{"formula": "orthorhombic Y₅BiSb₄", "sg": "Immm, #71", "xc": "HSE06", "computed band gap [eV]": 0.0}
{"formula": "monoclinic Ni₃Rh₄Ir₂", "sg": "C2/m, #12", "xc": "r²SCAN", "computed band gap [eV]": 0.0}
{"formula": "tetragonal MgHg₂CdSe₄", "sg": "I-42m, #121", "xc": "HSE06", "computed band gap [eV]": 1.1}
{"formula": "monoclinic Ag₂NiO₂", "sg": "C2/m, #12", "xc": "HSE06", "computed band gap [eV]": 0.0, "observed": "band gap 0 eV (a metal, no gap)"}